Calculated properties

## palmierite-type Ba3Nb2O8 (space group R-3m)
DD-RSH-CAM with spin-orbit coupling results
calculated band gap: 7.67 eV

## rhombohedral Sm2Rh3Ge (space group R-3m)
r2SCAN results
shear modulus: 50 GPa
Young's modulus: 134 GPa

## (11-20) trigonal RuIr2Si2 surface (space group P-3m1)
r2SCAN results
work function: 4.92 eV

## Mg2TaN3 (space group Cmc21), (100) surface
r2SCAN results
ionization energy: 4.90 eV

## Sr2Hf3O8 (space group C2/m)
HSE06 results
calculated least direct gap: 6.15 eV

## tetragonal Zr3BiTe (space group P4/nmm)
r2SCAN results
formation energy: -0.54 eV/atom

## rock salt PbTe (space group Fm-3m)
r2SCAN+rVV10 results
calculated band gap: 1.03 eV
measured: band gap 0.3 eV (rock-salt)

## trigonal SbTe2 (space group P-3m1)
r2SCAN+D4, for its lowest face results
surface energy: 0.16 J/m²
work function: 5.17 eV

## monoclinic K2Ag2SnSe4 (space group P2/c)
r2SCAN+rVV10 results
formation energy: -0.75 eV/atom

## monoclinic Sm2Cr2C3 (space group C2/m)
r2SCAN results
shear modulus: 65 GPa
Young's modulus: 169 GPa

## monoclinic Ga2Ge2O7 (space group P21/c)
r2SCAN+rVV10 results
calculated band gap: 3.25 eV

## trigonal Ba24Te15SeO72 (space group P3m1)
HSE06 results
calculated band gap with spin-orbit coupling: 4.38 eV

## Pt7Cu (space group Fm-3m), (110) surface
r2SCAN results
surface energy: 1.98 J/m2

## hexagonal InGaO3 (space group P63/mmc)
r2SCAN results
density: 6.71 g/cm³
energy above competing phases: -2 meV/atom
cohesive energy: 4.72 eV/atom

## (010) double perovskite Ca2NiWO6 surface
r2SCAN+U+rVV10 results
remark: about 1.5 eV less on a face of like energy
semilocal electron affinity: 3.46 eV
semilocal ionisation energy: 6.83 eV

## monoclinic MgMn9Co8Al18 (space group C2/m)
r2SCAN results
net magnetic moment: 0.65 μB/atom

## Nb7Ga24Sb (space group P4/mmm)
r2SCAN results
shear modulus: 71 GPa
Young's modulus: 179 GPa

## cubic CaS (space group F-43m)
r2SCAN results
volume: 31.0 Å³/atom
measured: CaS (Fm-3m): volume 23.03 Å³/atom (diffraction)

## orthorhombic LiAg7Cr8Zr8S32 (space group Fmm2)
r2SCAN results
density: 4.25 g/cm³
energy above competing phases: 7 meV/atom
cohesive energy: 4.61 eV/atom

## cubic Zr3V3C (space group Fd-3m)
r2SCAN results
formation energy: -0.23 eV/atom

## Sr3Al2O6 (space group I4/mmm), gap: HSE06, wavelength: 589, thickness: 500
an independent-particle absorption spectrum (r2SCAN, shifted to HSE06's gap) results
calculated height of the onset of absorption above the band gap: 0.98 eV
refractive index at 589 nm: 1.82
birefringence at 589 nm: 0.026
measured: Sr3Al2O6 (phase not stated): refractive index 1.728 (at 589 nm)

## tetragonal Ag2MgSiS4 (space group I-42m)
r2SCAN+rVV10 results
density: 3.85 g/cm³
energy above competing phases: 42 meV/atom
cohesive energy: 3.91 eV/atom

## trigonal Zr16In8N7F (space group P-3m1), without spin polarization
r2SCAN results
density: 7.35 g/cm³
cohesive energy: 5.71 eV/atom
states at Fermi level: 0.449 per eV per atom

## monoclinic Gd3Bi2O8 (space group Cm)
r2SCAN+rVV10 results
remark: the magnetic order is undecided
largest atomic moment: 6.87 μB
magnetisation: 0.00 T
lead of parallel spins over the best other order: -4 meV per magnetic atom

## monoclinic MgPdAu4 (space group C2/m)
r2SCAN results
volume: 16.9 Å³/atom

## trigonal YAlTeO6 (space group P-31c)
r2SCAN results
density: 5.28 g/cm³
energy above competing phases: -11 meV/atom
cohesive energy: 5.60 eV/atom

## CuAsTe (space group C2/m)
r2SCAN+rVV10 results
calculated band gap: 0.00 eV

## (0001) rhombohedral Sc6IrO12 surface (space group R-3), atoms: as cut
r2SCAN+rVV10 results
semilocal ionisation energy: 6.41 eV
semilocal electron affinity: 5.56 eV

## hexagonal Nb2Co4P3 (space group P-62m)
r2SCAN results
bulk modulus: 245 GPa

## Ga8BiAs7 (space group F-43m), (331) surface
r2SCAN results
surface energy: 0.78 J/m2

## RbNa3Li12Si4O16 (space group I4/m), (101) surface
r2SCAN results
remark: may be polar
surface energy: 0.87 J/m2

## monoclinic GaAl2P3 (space group Cc)
HSE06 results
bulk modulus in HSE06: 90 GPa
shear modulus in HSE06: 53 GPa
Young's modulus in HSE06: 132 GPa